First-principles data

## CdSc₂HfO₆ (No. 187)
DFT (PBEsol) results
mean atomic volume: 13.2 Å^3/atom

## VNbO4 (Cmm2), spins parallel
DFT (PBEsol) results
density of states within about 0.4 eV of the Fermi energy: 0.527 states/eV per atom
DOS spin polarization near E_F: 75.62 %
maximum local spin moment: 1.483 Bohr magnetons

## MoCo₂Pt (No. 123)
r2SCAN meta-GGA results
bulk modulus B: 230 GPa

## Fe3Sn (P63/mmc), spins parallel
DFT (PBEsol) results
magnetic moment per atom: 1.64 Bohr magnetons per atom
experiment: Fe3Sn (P63/mmc): saturation moment per atom 1.7 μB (single crystal, 2 K, SQUID magnetometry)

## Cd₂PtO₄ (No. 65)
BEEF-vdW results
softest optical mode frequency at q = 0 (negative if unstable): 63.72 cm^-1

## Gd₄SnPTe₂ (No. 65), P2/m configuration, 62% heteroatomic pairs
r2SCAN meta-GGA results
magnetic moment per atom: 3.55 Bohr magnetons per atom

## FrRbNaSb (No. 164)
r2SCAN meta-GGA results
G_H: 7.04 GPa
modulus of elasticity (Hill average): 17.51 GPa
elastic stiffness c11: 25.30 GPa
elastic stiffness c12: 8.41 GPa
elastic stiffness c13: 7.57 GPa

## V₅Ga₄ (No. 139)
MS-PBEl results
remark: doubtful: it includes the strain energy of another functional's geometry
formation energy from the elements: -0.22 eV per atom

## IrAsTe (No. 31)
vdW-DF2 results
G_H: 59.34 GPa
modulus of elasticity (Hill average): 147.2 GPa
polycrystalline Poisson's ratio ν (Hill average): 0.240
polycrystalline longitudinal sound velocity: 4.311 km s⁻¹
transverse elastic wave velocity in the polycrystal: 2.521 km s⁻¹
Debye temperature (elastic): 291.0 K

## MgHfNi₄ (No. 216), under biaxial strain of -2.4% in the (001) plane
HSE06 hybrid DFT results
computed bandgap: 0.00 eV

## TiV₄Mo (No. 216)
HSE06 hybrid DFT results
computed bandgap: 0.00 eV

## Mg₂AgF₅ (No. 63), under biaxial strain of +1% in the (001) plane
SevenNet-l3i5 (machine-learned potential) results
energy relative to the unstrained structure: 0.936 meV per atom
average of the two in-plane principal stresses (tension taken as positive): 1.133 GPa

## Sb₄Te₃ (No. 166), uniaxially strained by -3% along [112̄0]
DFT (PBEsol) results
remark: doubtful: it relaxed to a cell whose proportions differ from the given one's by over 8%
mean atomic volume: 30.7 Å^3/atom

## MnFe₃ (No. 166), uniaxially strained by -1.2% along [0001]
MEAM (force field) results
energy relative to the unstrained structure: 1.565 meV per atom
σ_uniaxial (tensile > 0): -3.569 GPa

## C₂H₃P (No. 36)
r2SCAN+rVV10 results
computed E_g (direct): 3.542 eV

## ScZrNO2 (Imma)
r2SCAN meta-GGA results
conduction-band effective mass: 0.38 m_0

## RuPdNi₂B₂ (No. 42), under biaxial strain of -2.4% in the (010) plane
r2SCAN meta-GGA results
energy relative to the unstrained structure: 16.13 meV per atom
average of the two in-plane principal stresses (tension taken as positive): -11.16 GPa

## half-Heusler HfPtPb (No. 216)
PET-OMAD-S (machine-learned potential) results
remark: without LO-TO splitting
top zone-centre optical mode: 151 cm^-1

## ScRh₄In₃ (No. 166)
r2SCAN meta-GGA results
D_calc: 10.14 g/cc
nearest-neighbor distance averaged over all atoms: 2.752 angstrom
lattice constant a: 4.534 angstrom
lattice parameter c: 22.10 angstrom
In-site bond distance averaged over the first neighbor shell: 2.913 angstrom

## HgCd3S3Te (P3m1)
DFT (PBEsol) results
bulk modulus B: 54 GPa

## Ti₃MoC₃N (No. 160), under biaxial strain of -2.25% in the (101̄0) plane
GFN1-xTB (tight binding) results
energy relative to the unstrained structure: 12.02 meV per atom
average of the two in-plane principal stresses (tension taken as positive): -9.113 GPa

## dhcp aluminum, under biaxial strain of +0.75% in the (0001) plane
r2SCAN meta-GGA results
softest optical mode frequency at q = 0 (negative if unstable): 96.55 cm^-1

## GdAgOSe (No. 129)
DFT (PBEsol) results
conduction-band effective mass: 0.19 m_0

## LiBSe₂ (No. 122), -1.5% uniaxial deformation along [001], cell otherwise fixed
HSE06 hybrid DFT results
computed bandgap: 2.74 eV

## Sr₂ZrSnO₆ (No. 123)
MS1 results
photon energy at which the absorption coefficient reaches 10 μm⁻¹: 5.031 eV
R at 589 nm: 11.71 %
optical constant n at 589 nm: 2.040
589 nm extinction coefficient: 0.000
optical constant n at 193 nm: 2.664
193 nm extinction coefficient: 1.024

## CaCdCu₄O₆ (No. 25), under biaxial strain of +1% in the (001) plane
DFT (PBEsol) results
R at 589 nm: 26.42 %
optical constant n at 589 nm: 1.889
589 nm extinction coefficient: 1.387
optical constant n at 193 nm: 1.759
193 nm extinction coefficient: 1.075

## Ir3Al (I4/mcm), +2% biaxial strain in the (001) plane
SG4 results
mean atomic volume: 14.1 Å^3/atom

## SrMnSb₂ (No. 129), under biaxial strain of +0.75% in the (001) plane
DFT (PBEsol) results
magnetic moment per atom: 0.00 Bohr magnetons per atom

## C₃Br₆ (No. 2)
rVV10 results
remark: doubtful
reciprocal of the direction-averaged inverse hole effective mass: 2.275 m_0

## PtPd₁₅ (No. 187)
EAM (force field) results
elastic stiffness c44: 37.32 GPa
polycrystalline Poisson's ratio ν (Hill average): 0.376
polycrystalline longitudinal sound velocity: 4.568 km s⁻¹
transverse elastic wave velocity in the polycrystal: 2.035 km s⁻¹
Debye temperature (elastic): 278.4 K

## InGaAlSb₃ (No. 1), P1-ordered
DFT (PBEsol) results
remark: doubtful: the cells may differ in a second way, such as a distortion that only some of them made, so their differences needn't come from the stated change
density of states within about 0.4 eV of the Fermi energy: 0.469 states/eV per atom
energy relative to the ordered I4mm structure: 1.244 meV per atom

## Rb₂KCu₃As₂ (No. 166)
PBEsol+D3(BJ) results
computed bandgap: 1.31 eV